{"formula": "Cs₂LaBiS₄", "sg": "P2/m", "xc": "r2SCAN meta-GGA", "remark": "without LO-TO splitting", "highest phonon wavenumber at q = 0 (without LO–TO splitting) [cm-1]": 256}
{"formula": "cobalt cyanamide", "sg": "P6₃/mmc", "xc": "HSE06 hybrid DFT", "remark": "without LO-TO splitting", "highest phonon wavenumber at q = 0 (without LO–TO splitting) [cm-1]": 2047}
{"formula": "VRh₂Ga", "sg": "P4/mmm", "xc": "SOGGA", "density of electronic states g(E) within roughly 0.2 eV on either side of the Fermi level [states/eV per atom]": 0.641, "average Fermi velocity [10⁵ m/s]": 4.622}
{"formula": "Cd₃SeTe₂", "sg": "P6₃mc", "xc": "GW (G0W0 from r2SCAN)", "calculated electronic band gap [eV]": 1.27}
{"formula": "B1 zinc monoselenide", "case": "+2% biaxial strain in the (001) plane", "xc": "PET-OMat-S (machine-learned potential)", "remark": "without LO-TO splitting", "highest phonon wavenumber at q = 0 (without LO–TO splitting) [cm-1]": 77, "experiment": "unstrained ZnSe (zinc blende, F-43m): highest zone-centre phonon 205 cm⁻¹ (powder, 300 K, Raman scattering)"}
{"formula": "Ti₃Mg₂", "sg": "R-3m", "xc": "PBEsol+DMFT", "largest screened d-shell local moment in the paramagnetic phase [Bohr magnetons]": 0.682, "instantaneous d-shell moment (maximum over sites) [Bohr magnetons]": 1.852, "quasiparticle mass enhancement factor m*/mb": 1.508}
{"formula": "Ti₆Ga₂BC", "sg": "Fm-3m", "xc": "HSE06 hybrid DFT", "density of electronic states g(E) within roughly 0.4 eV on either side of the Fermi level [states/eV per atom]": 0.444, "G_VRH [GPa]": 114.7, "aggregate Young's modulus Y (VRH) [GPa]": 277.3, "max. Γ phonon freq. (computed cell) [cm-1]": 741.9, "mixing energy relative to Ti₃GaC and Ti₃GaB in the Pm-3m structure [meV per atom]": -5.300, "polycrystalline Poisson's ratio ν (Hill average)": 0.209}
{"formula": "LiVSe3", "sg": "Cm", "xc": "DFT (PBEsol)", "vt (polycrystal) [km s⁻¹]": 1.146, "Debye characteristic temperature from elastic data [K]": 133.6}
{"formula": "Pb₂Sb₂O₄IBr", "sg": "Pm", "xc": "HSE06 hybrid DFT", "E_f [eV/atom]": -1.16}
{"formula": "KNaLiVSe₄", "sg": "I-4", "xc": "r2SCAN-L", "atomic volume [Å^3/atom]": 27.0}
{"formula": "YSi₂Ge₂", "sg": "P-3m1", "xc": "MS2", "density of electronic states g(E) within roughly 0.2 eV on either side of the Fermi level [states/eV per atom]": 0.495}
{"formula": "In4Co4BiSb3", "sg": "P-43m", "case": "+1% uniaxial strain along [110]", "xc": "DFT (PBEsol)", "atomic volume [Å^3/atom]": 19.5}
{"formula": "BeO", "sg": "F-43m", "case": "at 8 GPa", "xc": "r2SCAN meta-GGA", "remark": "without LO-TO splitting", "highest phonon wavenumber at q = 0 (without LO–TO splitting) [cm-1]": 740, "experiment": "BeO (bromellite, P63mc) at ambient pressure: highest zone-centre phonon 1097 cm⁻¹ (Raman)"}
{"formula": "K2NiF4-type Rb₂MgF₄", "sg": "I4/mmm", "xc": "DFT (PBEsol)", "lowest ω_opt(Γ) (< 0 if imaginary) [cm-1]": 79.71, "direction-averaged lattice contribution to the thermal conductivity at 300 K [W m⁻¹ K⁻¹]": 2.729, "κL (⊥ c, 300 K) [W m⁻¹ K⁻¹]": 3.193, "c-axis phonon thermal conductivity κph at T = 300 K [W m⁻¹ K⁻¹]": 1.801, "average lattice thermal conductivity of the isotopically pure crystal at 300 K [W m⁻¹ K⁻¹]": 2.744}
{"formula": "titanium orthosilicate", "sg": "Cmmm", "xc": "WC", "calculated electronic band gap [eV]": 1.02}
{"formula": "SrCu₃S₄", "sg": "Cmmm", "xc": "r2SCAN+D3(BJ)-ATM", "E_f [eV/atom]": -0.70}